Simulation summary

HSE run on Mg2SbAs3 [C2] finished: density = 4.257 g/cm³, mean distance to the nearest neighbour = 2.555 Å, lattice constant a = 9.541 Å, lattice constant b = 7.849 Å, lattice constant c = 4.703 Å, β of the conventional cell = 118.9 °
GGA-PBEsol run on HfZr3Al4 [Cm] finished: density of states within about 0.2 eV of the Fermi level = 0.695 states/eV per atom, shear modulus (Hill average) = 71.75 GPa, Young's modulus (Hill average) = 178.6 GPa, Poisson's ratio (Hill average) = 0.245, longitudinal speed of sound in a polycrystal = 5.894 km/s, transverse speed of sound in a polycrystal = 3.427 km/s
GGA-PBEsol run on Mg4ZnSe5 [R3m], on the lattice of Mg4ZnS5 (remark: without LO-TO splitting) finished: highest zone-center phonon = 389 cm⁻¹
LAK run on Pt2Pd3 [I4/mmm] finished: density of states within about 0.2 eV of the Fermi level = 1.793 states/eV per atom
GGA-PBEsol run on TiZrSnC [P-6m2] finished: bulk modulus = 142 GPa
SevenNet-0 (machine-learned potential) run on Ba3SrNb2O9 [P-3m1], -1.5% biaxial strain in the (10-10) plane finished: volume = 16.1 Å³ per atom; vs expt.: unstrained Ba3SrNb2O9 (P63/mmc): volume = 16.33 Å³/atom (diffraction)
r²SCAN run on MgPb3SnTe5 [R3m] finished: electron effective mass = 0.16 electron masses
GGA-PBEsol run on TiVNb2O8 [Immm] (remark: doubtful: the cell and its end members may not have kept one structure) finished: energy of mixing from VNbO4 and TiNbO4 in the Cmm2 structure = -7.164 meV/atom
HSE run on BeCd4Se3Te2 [Imm2], under 2 GPa finished: theoretical band gap = 1.46 eV
r2SCAN+SOC run on Zr3RhZn3Ge2 [P-62m] finished: density of states within about 0.2 eV of the Fermi level = 0.290 states/eV per atom
MEAM (force field) run on A15 V3Pt, under uniaxial strain of +1.5% in the [110] direction finished: energy relative to the unstrained cell = 1.288 meV/atom, uniaxial stress, positive in tension = 1.986 GPa
GGA-PBEsol run on Ir2Cu2Rh [C2/m] (remark: doubtful: it relaxed to a cell whose proportions differ from the given one's by over 8%) finished: lowest optical phonon at the zone centre (negative if imaginary) = 59.53 cm⁻¹
SevenNet-0 (machine-learned potential) run on SrCaS2O8 [R-3] finished: volume = 13.4 Å³ per atom
PET-MAD-S 1.6 (machine-learned potential) run on TiW3 [P4/mmm] finished: volume = 16.0 Å³ per atom
r²SCAN run on Ti3MoIr2 [Cmmm] finished: volume = 15.0 Å³ per atom
AM05 run on YInGe2O7 [C2] finished: mean electronic relative permittivity = 3.658, long-wavelength refractive index (mean over directions) = 1.913